Computed values

We ran PET-OMAD-S (machine-learned potential) on GaAlAsSb in R3m and found that its enthalpy of formation is -0.19 eV atom⁻¹.
We ran DFT-PBE on CdIn2Se2Te2 in Ama2 (remark: doubtful: the gap is so narrow that the bands may be inverted) and found that its hole effective mass (harmonic mean over directions) is 0.153 mₑ.
When LiPt2In3 in R3m is calculated with PET-OMat-S (machine-learned potential), the VRH shear modulus G is 14.82 GPa, the E_Hill is 41.70 GPa, the elastic tensor component C11 is 98.91 GPa, the elastic tensor component C12 is 66.54 GPa, the elastic tensor component C13 is 61.75 GPa and the elastic tensor component C33 is 94.85 GPa.
We ran DFT-PBEsol on TiTaNbCo9 in P4mm (+1.5% biaxial strain in the (110) plane) and found that its DOS near EF (about ±0.4 eV) is 1.191 states/eV per atom, its strain energy is 7.844 meV per atom and its ⟨σ∥⟩ (tension positive) is 7.487 GPa.
We ran DFT (LDA) on Hf3ZrS6Se2 in Pm ((001) in-plane biaxial strain of +4.5%) and found that its hole effective mass (harmonic mean over directions) is 0.517 mₑ, its strain energy is 42.75 meV per atom and its ⟨σ∥⟩ (tension positive) is 6.700 GPa.
We ran AM05 on ZrNi4Pd in F-43m and found that its theoretical bandgap energy is 0.00 eV.
When WOSe in P-6m2 (-3% uniaxial strain along [0001]) is calculated with rev-vdW-DF2, the lowest Γ-point phonon frequency excluding acoustic modes (imaginary reported as negative) is 21.38 cm⁻¹.
When TaIrCo2 in P4/mmm (sheared by +1.12% between the [110] and [001] axes) is calculated with DFT-PBE, the lowest Γ-point phonon frequency excluding acoustic modes (imaginary reported as negative) is 122.7 cm⁻¹.
In experiments on PbTe (Fm-3m), the volume is 33.61 Å³/atom (298 K, diffraction). We ran DFT-PBE on rock-salt PbTe in Fm-3m and found that its cell volume per atom is 35.2 Å3/atom.
We ran PBE+D3(BJ) on CuAlI4 in P2/m (at 1.5 GPa) and found that its cell volume per atom is 28.6 Å3/atom.
We ran PET-MAD-S 1.6 (machine-learned potential) on HfZrH4 in Fd-3m and found that its enthalpy of formation is -0.56 eV atom⁻¹.
Experiment gives ScN (Fm-3m) a Debye temperature of 721 K. We ran DFT-PBE on rock-salt ScN in Fm-3m and found that its longitudinal sound velocity vl (polycrystalline) is 9.779 km s⁻¹, its polycrystalline shear wave velocity is 6.052 km s⁻¹ and its Debye temperature from elastic wave velocities is 879.5 K.
We ran DFT-PBEsol on LiFe6SnGe3 in R3m ((0001) in-plane biaxial strain of -2.4%) and found that its lattice strain perpendicular to the (0001) planes is 2.101 %.
We ran MACE-MPA-0 (machine-learned potential) on Pt4PdNi3Si8 in Pm ((001) in-plane biaxial strain of -1.6%) and found that its cell volume per atom is 13.9 Å3/atom.
When Zr2AlN MAX phase ((0001) in-plane biaxial strain of +2.4%) is calculated with DFT-PBE, the cell volume per atom is 17.2 Å3/atom.
When Sn2HfZrO6 in P4/mmm is calculated with DFT-PBEsol (remark: doubtful), the hole effective mass (harmonic mean over directions) is 0.376 mₑ.